Calculated properties

We ran r²SCAN on trigonal tellurium (0001) (7.9 Å film) and found that its specific surface energy is 0.55 J/m2.
When a neutral Cl vacancy (VCl) (site 3 of 4) in ordered Hf0.5Ti0.5Cl4 in P2, no. 3 (30-atom cell, from the pure elements) is calculated with PBE+D3(BJ), the E_form is 2.33 eV.
We ran GGA-PBE on a 2D sheet of HfSnSe4 in P2/m, no. 10 (1 layer) and found that its electron work function is 5.95 eV.
When Cl substituting for Te (site 2 of 2) in Hf4TaS6Te4 in P-3m1 (1 in 16) is calculated with rVV10, the ΔE_sub is -1.46 eV.
We ran GFN1-xTB (tight binding) on diamond-cubic Ge in Fd-3m and found that its νH is 0.296, its longitudinal sound velocity vl (polycrystalline) is 4.782 km s⁻¹, its speed of sound (shear waves, polycrystal) is 2.573 km s⁻¹ and its θD from elastic constants is 295.0 K. In the lab, it shows a Poisson's ratio of 0.28, a longitudinal speed of sound of 5400 m/s, a transverse speed of sound of 3.18 km/s (298 K, quasi-isotropic) and a Debye temperature of 374 K.
We ran PET-OMat-S+D3(BJ) (machine-learned potential) on a 2D sheet of TaReS4 in Pm, no. 6 (1 layer) and found that its energy of cleavage is 0.53 J/m2.
When ordered PbS0.5Se0.5 (100) in P4/nmm, no. 129 (6.4 Å film) is calculated with GGA-PBEsol, the CBM depth below vacuum is 3.99 eV.
When a 2D sheet of ferric oxychloride in Pmmn, no. 59 (2 layers) is calculated with rVV10 (remark: not the ground state), the energy of cleavage is 0.31 J/m2.
We ran DFT-LDA on a 2D sheet of SnBiSbTe4 in R3m, no. 160 (2 layers) and found that its computed lowest direct band-gap energy E_dir is 0.411 eV.
When ordered Mg0.25Zn0.75O in P3m1, no. 156 is calculated with PBE+D3(BJ) (remark: doubtful: it includes the strain energy of another functional's geometry), the formation enthalpy is -1.82 eV atom⁻¹.
When matlockite-type yttrium oxychloride is calculated with SevenNet-l3i5+D3(BJ) (machine-learned potential), the mean atomic volume is 16.8 Å³/atom. When it is measured, the volume is 16.75 Å³/atom (diffraction).
We ran DFT-LDA on low cristobalite (silicon dioxide) (remark: doubtful: it includes the strain energy of another functional's geometry) and found that its formation enthalpy is -3.12 eV atom⁻¹. In experiments on it, the formation enthalpy is -909 kJ/mol (α-cristobalite, 298 K).
We ran HSE03 on ordered Zr0.5Ti0.5O2 (100) in I-4m2, no. 119 (5.8 Å film) and found that its computed lowest direct band-gap energy E_dir is 4.138 eV. When bulk Zr0.5Ti0.5O2 (alloy, Pbcn) is measured, the band gap is 3.65 eV (diffuse reflectance at room temperature).
We ran GGA-PBE on CdSn2Te3 in P-3m1, no. 164 and found that its unit cell dimension a is 4.489 angstrom, its c-axis lattice parameter is 10.83 angstrom, its ρ is 6.440 g cm⁻³, its mean nearest-neighbour distance is 3.139 angstrom and its minimum distance between any two atoms is 3.092 angstrom.
We ran PET-OMat-S+D3(BJ) (machine-learned potential) on LaZnSbO (100) in P4/nmm, no. 129 (4.2 Å film) and found that its specific surface energy is 0.81 J/m2.
We ran r²SCAN on rhombohedral germanium monotelluride (11-20) (6.2 Å film) and found that its computed band gap is 0.56 eV. When bulk GeTe (R3m) is measured, the optical gap is 0.8 eV (crystalline, approximate absorption edge, probably Burstein-shifted above the true gap).
When dhcp aluminum (0001) in P63/mmc, no. 194 (7.1 Å film) is calculated with SCAN, the electronic DOS in a window of about ±0.2 eV centered on the Fermi energy is 0.335 states/eV per atom.
We ran GGA-PBEsol on Al6AsP2Sb3 in Pmm2, no. 25 and found that its formation enthalpy is -0.27 eV atom⁻¹.
When tetragonal tungsten disilicide (101) (12.0 Å film) is calculated with GGA-PBE, the electron work function is 5.03 eV. In experiments on WSi2 (I4/mmm), the work function is 4.7 eV (300 K).
We ran r²SCAN on thortveitite-type lutetium pyrosilicate (110) (15.9 Å film) and found that its CBM depth below vacuum is 2.22 eV.
When a neutral O interstitial in MgInAlO4 in Imma (28-atom cell, from the pure elements) is calculated with r²SCAN, the E_form is 1.17 eV.
We ran revPBE on Fe2PtPd (110) in Pmmm, no. 47 (6.5 Å film) (remark: doubtful: it includes the strain energy of another functional's geometry) and found that its specific surface energy is 1.48 J/m2.
We ran PET-OMAD-S+D3(BJ) (machine-learned potential) on a 2D sheet of InGaSSe in Cm, no. 8 (1 layer) and found that its formation enthalpy is -0.46 eV atom⁻¹.
We ran DFT-LDA on ZrGeTe4 (110) in Cmc21, no. 36 (7.7 Å film) and found that its CBM depth below vacuum is 4.44 eV.
We ran MACE-MPA-0+D3(BJ) (machine-learned potential) on Zr2SnGeSi2N8 in Pm, no. 6 (remark: doubtful: the cell and its end members may not have kept one structure) and found that its ΔH_mix relative to Sn3GeSi2N8 (Pm) and Zr3GeSi2N8 (Pm) is 10.31 meV/atom.
When a substitutional W impurity at the Ti site (WTi) in ordered Zr0.5Ti0.5H in Pmmm, no. 47 (1 in 8) is calculated with PET-OMat-S (machine-learned potential), the ΔE_sub is 1.30 eV.
We ran GGA-PBE on a (0001) film of Ba3GaN3 (about 8 Å thick (on the ordered crystal's own axes), with Al for the outermost Ga) and found that its CBM depth below vacuum is 2.24 eV.
We ran HSE on Cs2Ga2Br3Cl3 in Fmm2, no. 42 and found that its computed lowest direct band-gap energy E_dir is 2.320 eV.
When NaAg3C2O6 in P-3m1, no. 164 is calculated with GGA-PBE, the formation enthalpy is -0.94 eV atom⁻¹.
We ran PBE+D3(BJ) on a 2D sheet of TlGaSeTe and found that its electronic DOS in a window of about ±0.4 eV centered on the Fermi energy is 0.106 states/eV per atom.
When SrCdSnH2 (11-20) in P3m1, no. 156 (7.1 Å film) is calculated with DFT-LDA (remark: doubtful: it includes the strain energy of another functional's geometry), the specific surface energy is 0.71 J/m2.
When a neutral Al-on-Ga antisite (AlGa) in a sheet of InGa2Al3Te6 (36-atom cell) is calculated with HSEsol (remark: doubtful), the VBM depth below vacuum is 5.62 eV.